Compound  Space group  System  Functional  Remark  Result  lab value
C3I3N3  R-3c  at 3 GPa  SOGGA  -  calculated lowest direct band-gap energy E_dir 2.142 eV  -
CsCl-type BrCs  Pm-3m, cubic  -  HSE06  -  calculated lowest direct band-gap energy E_dir 5.522 eV  band gap 7.3 eV
orthorhombic Au2PRbSe4  I222, orthorhombic  +2.25% biaxial strain in the (001) plane, other dimensions held  HSE06  -  calculated lowest direct band-gap energy E_dir 2.402 eV; hole effective mass (harmonic mean over directions) 0.757 mₑ; ΔE vs. the undeformed cell 4.089 meV/atom; average in-plane stress (tensile positive) 0.908 GPa  -
orthorhombic ClNO  Pnma, orthorhombic  at 4 GPa  r2SCANh  -  calculated lowest direct band-gap energy E_dir 2.671 eV  -
tetragonal O4Rb3Tc  I-42m, tetragonal  +2% uniaxial strain along [100], other dimensions held  PBEsol  -  calculated lowest direct band-gap energy E_dir 1.265 eV  -
trigonal BiGe2ScTe5  P3m1, trigonal  -  GW (G₀W₀@HSE06)  -  calculated lowest direct band-gap energy E_dir 1.000 eV  -
orthorhombic CaPb2Te3  Immm, orthorhombic  -  r2SCAN  -  calculated lowest direct band-gap energy E_dir 1.696 eV  -
trigonal BiInSSe2  P3m1, trigonal  -  optB88-vdW  -  calculated lowest direct band-gap energy E_dir 0.940 eV  -
chalcopyrite AlCuS2  -  -  HSE06  -  calculated lowest direct band-gap energy E_dir 3.187 eV; hole effective mass (harmonic mean over directions) 0.792 mₑ  band gap 3.35 eV, hole mass 1.1 m_e (single crystal, heavy holes, topmost valence band V1, from exciton translation mass 1.0-1.3, exciton reflectivity analysis)
monoclinic S2Se3TeW3  Cm, monoclinic  -  r2SCANh  -  calculated lowest direct band-gap energy E_dir 1.856 eV; optical transition energy (median) 4.996 eV  -
monoclinic CoPSe  P21/c, monoclinic  -  HSEsol  -  calculated lowest direct band-gap energy E_dir 1.477 eV  -
tetragonal Ca2OSe  P4/nmm, tetragonal  -  HSE06  -  calculated lowest direct band-gap energy E_dir 3.552 eV  -
trigonal Pb3S4Se2Sn3  P3m1, trigonal  -3% uniaxial strain along [11-20]  LDA  doubtful: the gap is so narrow that the bands may be crossed or inverted  calculated lowest direct band-gap energy E_dir 0.192 eV  -
stolzite (O4PbW)  -  +1% uniaxial strain along [001]  GLLB-SC  -  calculated lowest direct band-gap energy E_dir 5.296 eV  unstrained O4PbW (scheelite, I41/a): band gap 3.9 eV
rhombohedral Al4CCl6O  R3m, rhombohedral  at 1 GPa  LDA  -  calculated lowest direct band-gap energy E_dir 2.307 eV  -
tetragonal Ge2O6SnZr  P4/mmm, tetragonal  -  HSE06  -  calculated lowest direct band-gap energy E_dir 2.847 eV; optical transition energy (median) 6.134 eV  -